B1 titanium carbide, +3% (111) biaxial strain, out-of-plane dimension fixed; PBEsol (remark: without LO-TO splitting); ω_max(Γ) 490 cm-1
willemite-II Si3N4 [I-43d], -1.5% biaxial strain in the (111) plane, other dimensions held; PBE (remark: without LO-TO splitting); ω_max(Γ) 945 cm-1; vs measured: unstrained Si3N4 (beta, P63/m): highest zone-centre phonon 1045 cm⁻¹ (ceramic, 300 K, micro-Raman)
Cd2SSe [R3m]; MACE-MPA-0 (machine-learned potential) (remark: without LO-TO splitting); ω_max(Γ) 240 cm-1
CdMgS2 [#156]; PBE (remark: without LO-TO splitting); ω_max(Γ) 314 cm-1
Cd2PCl [#160]; PBE+D3(BJ) (remark: without LO-TO splitting); ω_max(Γ) 298 cm-1
anatase titanium dioxide, +1.5% (001) biaxial strain; PBE (remark: without LO-TO splitting); ω_max(Γ) 568 cm-1; vs measured: unstrained TiO2 (anatase, I41/amd): highest zone-centre phonon 639 cm⁻¹ (powder, Raman)
CrAl3 [#221]; MACE-MPA-0 (machine-learned potential) (remark: without LO-TO splitting); ω_max(Γ) 301 cm-1
Al2NP [#156]; PBEsol (remark: without LO-TO splitting); ω_max(Γ) 643 cm-1
Mo2S3Se [#156], +3.6% [11-20]/[0001] shear strain; GFN1-xTB (tight binding) (remark: doubtful: it relaxed to a cell whose proportions differ from the given one's by over 8%; without LO-TO splitting); ω_max(Γ) 398 cm-1
PbSiC2 [#156], -1% (10-10) biaxial strain; PBE (remark: without LO-TO splitting); ω_max(Γ) 797 cm-1
Mg5CuO6 [#65]; MACE-MPA-0 (machine-learned potential) (remark: without LO-TO splitting); ω_max(Γ) 507 cm-1
hcp copper, +1.6% (0001) biaxial strain; MEAM (force field) (remark: without LO-TO splitting); ω_max(Γ) 219 cm-1
WMoS4, sheet; PET-OMAD-S (machine-learned potential) (remark: without LO-TO splitting); ω_max(Γ) 450 cm-1
ZrV3Si2Ge2 [#6]; SevenNet-l3i5 (machine-learned potential) (remark: without LO-TO splitting); ω_max(Γ) 437 cm-1
CdZnO2 [P3m1], -1.5% biaxial strain in the (0001) plane; LDA (remark: without LO-TO splitting); ω_max(Γ) 577 cm-1
CsRbSnI6 [F-43m]; MACE-MPA-0 (machine-learned potential) (remark: without LO-TO splitting); ω_max(Γ) 148 cm-1
GaAlNP [#156], +2% (0001) biaxial strain, out-of-plane dimension fixed; LDA (remark: without LO-TO splitting); ω_max(Γ) 544 cm-1
WZ gallium arsenide, pressure: 0.5 GPa; GFN1-xTB (tight binding) (remark: without LO-TO splitting); ω_max(Γ) 220 cm-1; vs measured: GaAs (P63mc): highest zone-centre phonon 267 cm⁻¹ (nanostructure, Raman scattering at room temperature)
NaZnHCl2 [#47]; PBE (remark: without LO-TO splitting); ω_max(Γ) 1514 cm-1
GeSiC2 [#160]; PBEsol (remark: without LO-TO splitting); ω_max(Γ) 806 cm-1
SnSi7 [#215], uniaxial [110] strain of +1%; GFN1-xTB (tight binding) (remark: without LO-TO splitting); ω_max(Γ) 440 cm-1
Pb4SSeTe2 [#160]; PET-OMAD-S (machine-learned potential) (remark: without LO-TO splitting); ω_max(Γ) 225 cm-1
Ge3Si [#160], -2.25% (0001) biaxial strain, out-of-plane dimension fixed; GFN1-xTB (tight binding) (remark: without LO-TO splitting); ω_max(Γ) 354 cm-1
Ge4S4SeTe3 [#160]; PET-MAD-S 1.6 (machine-learned potential) (remark: without LO-TO splitting); ω_max(Γ) 328 cm-1